Formula, Space group, Case, Theory, Remark, Result, experimental value
BTe, Fmm2, in the BSe lattice, vdW-DF3-opt1, -, electronic density of states near the Fermi level (within about 0.2 eV) 0.133 states/eV per atom, -
gamma′-Ni3Al, Pm-3m, -, HSE06, -, electronic density of states near the Fermi level (within about 0.2 eV) 0.216 states/eV per atom; spin polarization near the Fermi level 19.58 %; largest on-site spin moment 0.518 μ_B, "ordered moment = 0.075 μB (cubic Cu3Au type (L1_2), for Ni, magnetisation)"
BaSc2As2, I4/mmm, -, PBEsol, -, electronic density of states near the Fermi level (within about 0.2 eV) 0.996 states/eV per atom; arithmetic mean of the Voigt and Reuss shear moduli 24.69 GPa; Young's modulus (Voigt–Reuss–Hill average) 62.60 GPa; elastic constant C11 91.29 GPa; elastic constant C12 29.57 GPa; elastic constant C13 26.25 GPa, -
LaPt2Ge2, I4/mmm, on the lattice of LaNi2Ge2, PBEsol, -, electronic density of states near the Fermi level (within about 0.2 eV) 0.642 states/eV per atom; Drude plasma energy ħω_p averaged over directions 5.032 eV; basal-plane Drude plasma energy ħω_p 4.472 eV; free-carrier plasma energy in the c direction 5.997 eV; direction-averaged resistivity scaling figure of merit (ρ0λ) 11.04 10⁻¹⁶ Ω m²; ρ0λ within the basal plane 12.42 10⁻¹⁶ Ω m², -
ScNbRuFe, F-43m, -, AM05+SOC, -, electronic density of states near the Fermi level (within about 0.2 eV) 0.280 states/eV per atom, -
HfGe2, Cmcm, +0.75% biaxial strain in the (001) plane, HISS, -, electronic density of states near the Fermi level (within about 0.2 eV) 0.240 states/eV per atom; elastic strain energy 1.367 meV per atom; direction-averaged in-plane stress σip (positive for tension) 1.759 GPa, -
Ti3MoCN, Imm2, -, r2SCAN+SOC, -, electronic density of states near the Fermi level (within about 0.2 eV) 0.453 states/eV per atom, -
BaAu, P6_3/mmc, in the BaIr lattice, HISS, -, electronic density of states near the Fermi level (within about 0.2 eV) 0.611 states/eV per atom; average vF 4.658 10⁵ m/s, -
HfVSi2C4, P3m1, -, WC, -, electronic density of states near the Fermi level (within about 0.2 eV) 0.283 states/eV per atom, -
SrAg2SnGe, Imm2, -, PBEsol, -, electronic density of states near the Fermi level (within about 0.2 eV) 0.274 states/eV per atom; arithmetic mean of the Voigt and Reuss shear moduli 32.35 GPa; Young's modulus (Voigt–Reuss–Hill average) 83.38 GPa; Poisson's ratio (Hill) 0.289; polycrystalline longitudinal elastic wave velocity vl 3.867 km s⁻¹; shear sound speed (polycrystalline) 2.108 km s⁻¹, -
ScPt2Ga, P4/mmm, -, rev-vdW-DF2, -, electronic density of states near the Fermi level (within about 0.2 eV) 0.377 states/eV per atom; average vF 6.381 10⁵ m/s, -
Ti2Mo2C3, C2/m, on the lattice of Ti2Cr2C3, r2SCAN, -, electronic density of states near the Fermi level (within about 0.2 eV) 0.355 states/eV per atom, -
Si3CGe2, I-4m2, -, r2SCAN+rVV10, -, electronic density of states near the Fermi level (within about 0.2 eV) 0.042 states/eV per atom, -
TiNi2, Cmcm, -, r2SCAN, "doubtful: the average over energy may be far from the value at the Fermi level itself, and can even change the other way", electronic density of states near the Fermi level (within about 0.2 eV) 0.859 states/eV per atom, -
Mn2FeNi, Pmm2, 2 GPa, SG4, -, electronic density of states near the Fermi level (within about 0.2 eV) 1.165 states/eV per atom; average vF 2.184 10⁵ m/s, -
ZrNbRu, I4mm, in the TaNbRu lattice, mBEEF, -, electronic density of states near the Fermi level (within about 0.2 eV) 0.450 states/eV per atom; average vF 6.139 10⁵ m/s, -
D023 Pd3In, -, "+2% strain along [001], no Poisson relaxation", HSE06, -, electronic density of states near the Fermi level (within about 0.2 eV) 0.145 states/eV per atom; elastic strain energy 3.755 meV per atom; applied uniaxial stress (σ > 0 for tension) 3.645 GPa, -
Ti2MoAu, Fm-3m, -, r2SCAN+SOC, -, electronic density of states near the Fermi level (within about 0.2 eV) 0.882 states/eV per atom; average vF 3.082 10⁵ m/s, -
Sc2PtAg, P4/mmm, in the Sc2NiAg lattice, HSE12s, -, electronic density of states near the Fermi level (within about 0.2 eV) 0.504 states/eV per atom; average vF 6.733 10⁵ m/s, -
MgHf3N4, Pm-3m, -, SCAN, -, electronic density of states near the Fermi level (within about 0.2 eV) 0.140 states/eV per atom, -
GeSi8C, R3m, "(10-10) biaxial strain, ε = +1.5%", TM, -, electronic density of states near the Fermi level (within about 0.2 eV) 0.069 states/eV per atom, -
Sr2Cu2CdO2S2, I4/mmm, in the Sr2Cu2ZnO2S2 lattice, r2SCAN, -, electronic density of states near the Fermi level (within about 0.2 eV) 0.025 states/eV per atom, -
MnPt2Ga, P4/mmm, -, HSE06, not the ground state, electronic density of states near the Fermi level (within about 0.2 eV) 0.220 states/eV per atom; spin polarization near the Fermi level -3.27 %; largest on-site spin moment 4.385 μ_B, -
ZrCr5Ga2, P-4m2, -, SCAN, -, electronic density of states near the Fermi level (within about 0.2 eV) 0.795 states/eV per atom, -
HfTaNi4Si4, Cmmm, -, PBEsol, -, electronic density of states near the Fermi level (within about 0.2 eV) 0.554 states/eV per atom, -
In3Au4Sn, Im-3m, -, HSE06, -, electronic density of states near the Fermi level (within about 0.2 eV) 0.342 states/eV per atom, -
VCo2Zn, Fm-3m, -, r2SCAN, -, electronic density of states near the Fermi level (within about 0.2 eV) 0.528 states/eV per atom; average vF 2.724 10⁵ m/s; spin polarization near the Fermi level 60.45 %; largest on-site spin moment 0.897 μ_B, -
Ti2CuGe, P4/mmm, "(001) biaxial strain, ε = +1%", HSE06, -, electronic density of states near the Fermi level (within about 0.2 eV) 0.689 states/eV per atom; average vF 3.325 10⁵ m/s; elastic strain energy 1.670 meV per atom; direction-averaged in-plane stress σip (positive for tension) 1.613 GPa, -
TiCu2Co2, I4/mmm, -, r2SCAN+rVV10, -, electronic density of states near the Fermi level (within about 0.2 eV) 0.576 states/eV per atom; spin polarization near the Fermi level 2.76 %; largest on-site spin moment 1.881 μ_B, -
Ni3In2Ge, P6/mmm, -, HISS, -, electronic density of states near the Fermi level (within about 0.2 eV) 0.357 states/eV per atom, -
Ti3Cu4Ge2, P-62m, -, HSE12s, -, electronic density of states near the Fermi level (within about 0.2 eV) 0.379 states/eV per atom, -
CuZnHgBO4, I-4, -, PBEsol, -, electronic density of states near the Fermi level (within about 0.2 eV) 0.477 states/eV per atom; spin polarization near the Fermi level -49.15 %; largest on-site spin moment 0.104 μ_B, -